Simulation summary

- NZr2 (#164): DFT-r2SCAN softest optical mode frequency at q = 0 (negative if unstable) 146.1 1/cm
- Al3GaP3Sb (#156): DFT-r2SCAN (remark: doubtful: the gap is so narrow that the bands may be inverted) electron effective mass m* 0.18 m_e
- Ra2ScBiO6 (Fm-3m): DFT-PBEsol (remark: without LO-TO splitting) maximum zone-center phonon frequency (no LO-TO splitting) 668 1/cm
- CaCuGe2Pt (#119): DFT-r2SCAN N(E) within ~0.2 eV of EF 0.440 states/eV per atom, Drude ħω_p (rms average over x, y and z) 5.580 eV, intraband plasma energy for polarisation parallel to the basal plane 5.317 eV, c-axis unscreened plasma energy 6.071 eV, direction-averaged ρλ 11.95 10⁻¹⁶ Ω m², basal-plane resistivity scaling figure of merit (ρ0λ) 12.13 10⁻¹⁶ Ω m²
- Al3GaIn2P4Sb2 (#8): PET-OMat-S (machine-learned potential) mean atomic volume 25.5 Å³/atom
- NaLiTe (P42/mmc): SCAN+rVV10 formation energy -1.07 eV atom⁻¹
- SSeW (#164), biaxially strained by -2.4% in the (0001) plane, cell otherwise fixed: HSE06+D3(BJ) computed lowest direct band-gap energy E_dir 2.500 eV [experimental value: SSeW (alloy, P63/mmc): optical gap = 1.77 eV (1 layer, micro-photoluminescence peak)]
- Cl6LiRbSn (#149): DFT-PBEsol elastic stiffness coefficient c33 17.56 GPa, elastic stiffness coefficient c44 6.68 GPa, Poisson's ratio from the Hill-averaged bulk and shear moduli 0.306, polycrystalline P-wave velocity 2.899 km s⁻¹, transverse wave speed cT in a polycrystalline solid 1.534 km s⁻¹, Debye temperature from elastic constants 165.1 K
- MgPt5 (#65): DFT-PBEsol (remark: without LO-TO splitting) maximum zone-center phonon frequency (no LO-TO splitting) 297 1/cm
- BaLaSc2 (#123): DFT (LDA) (remark: doubtful: it includes the strain energy of another functional's geometry) formation energy 0.23 eV atom⁻¹
- Ag3Au (#139), (001) biaxial strain, ε = -2%: DFT-HSE06 computed bandgap energy 0.00 eV
- Mg4NiTl (#97): DFT-r2SCAN crystallographic density Dx 4.958 g/cc, mean nearest-neighbour (NN) spacing 2.785 Å, unit-cell edge length a 6.789 Å, lattice parameter c 5.236 Å, mean bond length between the Ni site and its 10 nearest neighbours 2.818 Å
- As3In4N (#160), (0001) biaxial strain, ε = -1.6%: DFT-r2SCAN softest optical mode frequency at q = 0 (negative if unstable) 33.77 1/cm
- IrLiSe2 (#166): BEEF-vdW (remark: doubtful: the result may have an error that comes from the set-up or the analysis) softest optical mode frequency at q = 0 (negative if unstable) -138.2 1/cm
- AlZn3 (R-3m), +3% biaxial strain in the (0001) plane: DFT-HSE06 mean atomic volume 16.5 Å³/atom
- InPt4Y (#216): PET-OMat-S (machine-learned potential) mean atomic volume 18.6 Å³/atom
- L21 AlNi2Ta, (001) biaxial strain, ε = +1%: DFT-HSE06 computed bandgap energy 0.00 eV [experimental value: unstrained AlNi2Ta (Heusler, Fm-3m): band gap = 0 eV (a metal, no gap)]
- K2H2Te (C2/c): DFT-r2SCAN (remark: doubtful) electron effective mass m* 0.50 m_e
- MnRh2Al3 (P4/mmm), +1% biaxial strain in the (110) plane: DFT-r2SCAN computed bandgap energy 0.00 eV
- Ga6LaPd (#123): BEEF-vdW formation energy -0.50 eV atom⁻¹
- K2HfH6 (P-62m): PET-OMat-S+D3(BJ) (machine-learned potential) formation energy -0.42 eV atom⁻¹
- CaO: r2SCAN+D3(BJ)-ATM (remark: without LO-TO splitting) maximum zone-center phonon frequency (no LO-TO splitting) 291 1/cm [experimental value: highest zone-centre phonon = 295 cm⁻¹ (infrared dielectric response)]
- Be2ZnCdS4 (Pm), on the lattice of Be2ZnCdSe4: sX-LDA computed lowest direct band-gap energy E_dir 2.612 eV
- Al2Cu3Ta (#123): DFT-PBEsol N(E) within ~0.2 eV of EF 0.311 states/eV per atom, Voigt–Reuss–Hill shear modulus 78.55 GPa, VRH Young's modulus 202.2 GPa, elastic stiffness coefficient c11 231.6 GPa, elastic stiffness coefficient c12 122.5 GPa, elastic stiffness coefficient c13 130.4 GPa